Computed values

Task: estimate the r²SCAN result for lanthanum terbium nickel silicide (LaTbNi2Si4) in Amm2.
Answer: formation enthalpy -0.7 eV/atom

Q: What does r²SCAN give for vanadium copper antimonide (VCu4Sb) in P4/mmm?
A: The formation enthalpy is 0.0 eV/atom.

Task: estimate the r²SCAN result for Zr2N2S in P-3m1.
Answer: formation enthalpy -2.0 eV/atom

Q: What does r²SCAN give for neodymium(III) arsenate (NdAsO4) in P6222?
A: The formation enthalpy is -2.5 eV/atom.

Task: estimate the r²SCAN+rVV10 result for Zn2SnS4 in I-42m.
Answer: formation enthalpy -0.7 eV/atom

Q: What does GGA-PBE give for BaPt2 intermetallic in Fd-3m?
A: The formation enthalpy is -0.8 eV/atom.

Q: What does r²SCAN give for cubic potassium hexahydridosilicate?
A: The formation enthalpy is -0.3 eV/atom.

Task: estimate the GGA-PBEsol result for calcium rhodium germanide (CaRhGe) in P4/nmm.
Answer: formation enthalpy -0.8 eV/atom

Task: estimate the r²SCAN result for ScV2Al20 intermetallic in Fd-3m.
Answer: formation enthalpy -0.2 eV/atom

Q: What does r²SCAN+rVV10 give for HgTaSeS in P3m1?
A: The formation enthalpy is -0.8 eV/atom.

Task: estimate the r²SCAN+rVV10 result for Tl2Cu2SiS4 in Ibam.
Answer: formation enthalpy -0.6 eV/atom

Q: What does r²SCAN give for yttrium cobalt carbide (YCoC2) in Amm2?
A: The formation enthalpy is -0.4 eV/atom.

Q: What does r²SCAN give for LiHf4IrBi2 intermetallic in I4/mcm (non-spin-polarized)?
A: The formation enthalpy is -0.5 eV/atom.

Task: estimate the GGA-PBE result for NiAs-type PtSb in P63/mmc.
Answer: formation enthalpy -0.4 eV/atom
Measurements on PtSb (P63/mmc) find a formation enthalpy of -105 kJ/mol (298.15 K, direct synthesis calorimetry).

Q: What does r²SCAN give for W3MoC4 in P-6m2?
A: The formation enthalpy is -0.2 eV/atom.

Task: estimate the r²SCAN result for Ni3Sb2Se2 in P-3m1.
Answer: formation enthalpy -0.3 eV/atom

Task: estimate the r²SCAN+rVV10 result for LiRu2Al3 intermetallic in P4/mmm.
Answer: formation enthalpy -0.6 eV/atom

Q: What does r²SCAN give for C2S (Ca2SiO4) in Fddd?
A: The formation enthalpy is -3.3 eV/atom.
Experiment gives Ca2SiO4 (β, P21/c) a formation enthalpy of -538 kcal/mol (single crystal, 298 K).

Task: estimate the optB86b-vdW result for thallium gallium sulfide (Tl3GaS3) in Cmc21 (non-spin-polarized).
Answer: formation enthalpy -0.5 eV/atom

Q: What does GGA-PBE give for L10 VPt?
A: The formation enthalpy is -0.6 eV/atom.

Task: estimate the r²SCAN+rVV10 result for lanthanum rhodium hydride (LaRhH) in Cmcm.
Answer: formation enthalpy -0.7 eV/atom

Task: estimate the r²SCAN result for δ-Ni2Al3.
Answer: formation enthalpy -0.6 eV/atom
Experiment gives it a formation enthalpy of -67.5 kcal/mol (298 K).

Q: What does r²SCAN give for Cu3SBr in Fmm2?
A: The formation enthalpy is -0.2 eV/atom.

Task: estimate the r²SCAN result for NaC2O2 in P21/c.
Answer: formation enthalpy -1.1 eV/atom

Q: What does r²SCAN+rVV10 give for Ca3NF3 in Pm-3m?
A: The formation enthalpy is -3.1 eV/atom.

Task: estimate the r²SCAN+rVV10 result for MgPt intermetallic in Fm-3m.
Answer: formation enthalpy -0.2 eV/atom
Experimentally, MgPt (P213) has a formation enthalpy of -157 kJ/mol (give or take 0.022, at 298 K, by solution calorimetry).

Task: estimate the r²SCAN+rVV10 result for α-AgGaO2 in R-3m.
Answer: formation enthalpy -1.5 eV/atom

Task: estimate the r²SCAN result for cesium lithium thallium oxide (Cs2Li3TlO4) in Ibam.
Answer: formation enthalpy -1.5 eV/atom

Q: What does r²SCAN give for ruthenium osmium iridium phosphide (RuOsIrP2) in P3m1?
A: The formation enthalpy is -0.4 eV/atom.

Q: What does r²SCAN give for sodium calcium actinium chloride (NaCaAcCl6) in P3?
A: The formation enthalpy is -2.6 eV/atom.

Task: estimate the r²SCAN+rVV10 result for lanthanum titanium antimonide (La3TiSb5) in P63/mcm.
Answer: formation enthalpy -1.2 eV/atom

Q: What does r²SCAN give for B2 HfRu?
A: The formation enthalpy is -0.9 eV/atom.
Experimentally, it has a formation enthalpy of -183.6 kJ/mol (calorimetry).